{"compound": "Sr4BiNbO8", "space_group": "C2/m", "method": "GGA-PBEsol", "remark": "doubtful: it includes the strain energy of another functional's geometry", "E_f [eV per atom]": -2.52}
{"compound": "K4AgAuBi2", "space_group": "C2/m", "system": "biaxially strained by -1% in the (100) plane", "method": "r2SCAN meta-GGA", "a [Å]": 8.286, "unit-cell edge length b [Å]": 10.55, "cell length c [Å]": 6.405, "ρ [g/cm3]": 5.213, "average nearest-neighbor distance [Å]": 3.176, "distance from gold to the closest atom in its first coordination shell [Å]": 2.764}
{"compound": "NbMo2S3Se3", "space_group": "P3m1", "system": "biaxially strained by +2.25% in the (0001) plane", "method": "GFN1-xTB (tight binding)", "remark": "doubtful: it relaxed to a cell whose proportions differ from the given one's by over 8%", "D(E) averaged from about 0.2 eV below to about 0.2 eV above EF [states/eV per atom]": 0.584, "elastic strain energy [meV atom⁻¹]": 8.863, "average in-plane stress (tensile positive) [GPa]": 3.313}
{"compound": "AgCuAl2", "space_group": "R3m", "system": "biaxially strained by +1% in the (11-20) plane", "method": "GGA-PBE", "remark": "doubtful", "avg. Fermi velocity vF [10⁵ m/s]": 8.125}
{"compound": "Tl2SnCl6 (thallium hexachlorostannate)", "space_group": "Fm-3m", "system": "biaxially strained by +1.6% in the (110) plane", "method": "HSE06@PBE", "calculated Eg [eV]": 3.75}
{"compound": "α-LiFeO2-type lithium indium oxide", "system": "biaxially strained by -3% in the (001) plane", "method": "GGA-PBEsol", "calculated Eg (direct) [eV]": 2.577}
{"compound": "As2S3", "system": "sheet, +2% uniaxial strain in its plane, at right angles to a shortest lattice vector, other dimensions held", "method": "HSE06@PBE", "electron affinity χ [eV]": 3.04}
{"compound": "SrTiO3 (STO)", "space_group": "Amm2", "system": "biaxially strained by -1% in the (010) plane", "method": "MACE-MPA-0 (machine-learned potential)", "volume per atom [Å³ per atom]": 12.2, "observed": "unstrained SrTiO3 (Pm-3m): volume 11.91 Å³/atom (diffraction)"}
{"compound": "KLuS2 (potassium lutetium sulfide)", "space_group": "R-3m", "system": "P = 0.5 GPa", "method": "r2SCAN meta-GGA", "hole conductivity effective mass (directional harmonic mean) [m_0]": 0.527}
{"compound": "Bi2Se2Te", "system": "sheet", "method": "GGA-PBE", "remark": "doubtful", "calculated Eg (direct) [eV]": 1.179}
{"compound": "Pb3ZnS4", "space_group": "R-3m", "system": "P = 6 GPa", "method": "PBE+D3(BJ)", "calculated Eg [eV]": 0.00}
{"compound": "In7P5As2", "space_group": "C2", "system": "C2 order with 48% unlike pairs", "method": "PET-OMAD-S (machine-learned potential)", "bulk modulus B0 [GPa]": 62}
{"compound": "Sn2AsF", "space_group": "Pmn2_1", "method": "optB88-vdW", "volume per atom [Å³ per atom]": 26.9}
{"compound": "Ni4Ag3In3", "space_group": "P2/m", "system": "biaxially strained by +1.5% in the (100) plane", "method": "GGA-PBE", "longest Ni bond length in the first coordination shell [Å]": 2.994, "(100) out-of-plane strain [%]": -1.018}
{"compound": "HfWMoC2", "space_group": "R3m", "method": "GGA-PBE", "volume per atom [Å³ per atom]": 12.8}
{"compound": "In2BAs3", "space_group": "P3m1", "system": "-0.5% uniaxial deformation along [0001]", "method": "GGA-PBEsol", "volume per atom [Å³ per atom]": 23.1}
{"compound": "Cd2SSe", "space_group": "P-4m2", "system": "+1% uniaxial strain along [100]", "method": "GGA-PBE", "volume per atom [Å³ per atom]": 28.0}
{"compound": "Ca2ZnF6", "space_group": "Immm", "method": "GGA-PBEsol", "remark": "doubtful", "hole conductivity effective mass (directional harmonic mean) [m_0]": 4.253}
{"compound": "TiHfO4", "space_group": "Cmmm", "system": "+0.8% biaxial strain in the (001) plane", "method": "SevenNet-l3i5 (machine-learned potential)", "volume per atom [Å³ per atom]": 11.8}
{"compound": "Mo4SSe7", "space_group": "Pm", "system": "+1% uniaxial deformation along [100]", "method": "GFN1-xTB (tight binding)", "remark": "doubtful: it relaxed to a cell whose proportions differ from the given one's by over 8%", "calculated Eg (direct) [eV]": 1.047}
{"compound": "Fe3SnGe", "space_group": "R3m", "method": "MACE-MPA-0 (machine-learned potential)", "remark": "without LO-TO splitting", "ω_max(Γ) [cm⁻¹]": 225}
{"compound": "SrPbZr2O6", "space_group": "I-42m", "method": "HSE06@PBE", "calculated Eg [eV]": 4.62}
{"compound": "Nb2Se3Te", "space_group": "P3m1", "system": "P3m1-type order, 20% pairs of dissimilar atoms", "method": "PBE+D3(BJ)", "a [Å]": 3.465, "cell length c [Å]": 12.42, "ρ [g/cm3]": 7.079, "average nearest-neighbor distance [Å]": 2.621}
{"compound": "GeSi3O8", "space_group": "P3", "method": "rigid-ion Morse (force field)", "volume per atom [Å³ per atom]": 17.6}